Computed values

Formula; Symmetry; Case; Functional; Remark; Result; measured
Ba2Cd(BO3)2; C2/m; (11-2) surface, ending in O over O and Ba, from the bulk band edges; DFT-HSE06; -; electron affinity 0.81 eV; -
orthorhombic As3 Ga5 Se3; Pmm2; arsenic-on-gallium antisite defect, site 1a at 0 0 0, in the growth that favours it most; r2SCAN+rVV10 with HSE06 band edges; further charges may be stable; formation energy with Fermi level in mid gap 1.70 eV; -
monoclinic B1 O12 S3 Y1; C2/c; magnesium replacing yttrium, in the growth that favours it most; r2SCAN with HSE06 band edges; further charges may be stable; formation energy with Fermi level in mid gap -0.11 eV; -
cubic O6 Sc1 Y3; Ia3̄; hydrogen interstitial, in the growth that favours it most; r2SCAN with HSE06 band edges; further charges may be stable; "formation energy with Fermi level at valence band top (charge +1) -2.04 eV; formation energy with Fermi level at valence band top (charge -1) 4.82 eV"; -
monoclinic Fe1 O8 Re2; C2/m; -; r2SCAN+U+rVV10; -; "nearest neighbours (Re–O) 1.71 Å; nearest neighbours (Fe–O) 2.05 Å"; -
SiSe2; P21/c; interstitial Si; r2SCAN+rVV10 with HSE06 band edges; -; "unpaired electrons (charge +2) 0.00; unpaired electrons (charge +1) 1; unpaired electrons (charge 0) 0.00; unpaired electrons (charge -1) 1; unpaired electrons (charge -2) 0.00"; -
SrZrF6; Cmme; Zr on Sr's site; DFT-HSE06; further charges may be stable; "transition level above valence band (+2/+1) 6.33 eV; transition level below conduction band (+2/+1) 2.39 eV; transition level above valence band (+1/0) 7.22 eV; transition level below conduction band (+1/0) 1.50 eV"; -
TiO₂-II; Pbcn; (001) facet, O termination above Ti, from the bulk band edges; DFT-HSE06; -; ionization energy 8.17 eV; TiO2 (P42/mnm): ionisation energy 7.36 eV (single crystal, (001) face, photoelectron spectroscopy)
monoclinic Hf1 O4 Zr1; Pc; lanthanum replacing hafnium complexed with tantalum replacing hafnium, an ordered alloy; DFT-r2SCAN; "some electrons of La_Hf–Ta_Hf(-4) may be the host's own; some electrons of La_Hf–Ta_Hf(-5) may be the host's own; La_Hf–Ta_Hf(-5) may not be converged"; transition level above valence band (-4/-5) 4.50 eV; -
tetragonal Al1 In1 P2; P4̄m2; oxygen replacing phosphorus; r2SCAN with HSE06 band edges; further charges may be stable; "transition level above valence band (+1/-1) 1.05 eV; transition level below conduction band (+1/-1) 1.22 eV"; -
monoclinic Br6 K1 Sn2; C2/m; -; r2SCAN+rVV10; -; states at Fermi level with spin-orbit coupling 0.13 per eV per atom; -
orthorhombic Co2 Mn3 O8; Pmn2₁; (100) facet, Mn (out of MnO) termination above O (out of MnO) and O; r2SCAN+U; -; "empty surface states below conduction bottom 0.49 eV; tensile surface stress averaged over directions 0.1 N/m"; -
tetragonal Al7 F1 O16 Sr6; I4̄2d; oxygen-on-fluorine antisite defect; r2SCAN with HSE06 band edges; further charges may be stable; "zero phonon line (hole capture at charge -1) 3.14 eV; relaxation energy (hole capture at charge -1) 1.45 eV; mean phonon energy (hole capture at charge -1) 39 meV; classical barrier to nonradiative capture (hole capture at charge -1) 0.49 eV; emission peak if radiative (hole capture at charge -1) 1.69 eV; emission width at 300 K (hole capture at charge -1) 0.70 eV"; -
monoclinic C₉H₆CrO₃; P2₁/m; chlorine replacing oxygen, site 4f at 0.43 0.06 0.28; r2SCAN+rVV10 with HSE06 band edges; -; "zero phonon line (electron capture at charge +1) 2.55 eV; relaxation energy (electron capture at charge +1) 0.78 eV; mean phonon energy (electron capture at charge +1) 79 meV; lower bound on the Huang Rhys factor (electron capture at charge +1) 9.8; classical barrier to nonradiative capture (electron capture at charge +1) 1.02 eV; emission peak if radiative (electron capture at charge +1) 1.78 eV"; -
Mg3TeSe2; Cc; F on Te's site; DD-RSH-CAM; -; "transition level above valence band (+1/0) 3.11 eV; transition level below conduction band (+1/0) 0.93 eV; transition level above valence band (0/-1) 3.15 eV; transition level below conduction band (0/-1) 0.89 eV"; -
orthorhombic Mn3 Si1; Pmmn; (001) facet, Mn termination above Si; DFT-r2SCAN; -; tensile surface stress averaged over directions 0.9 N/m; -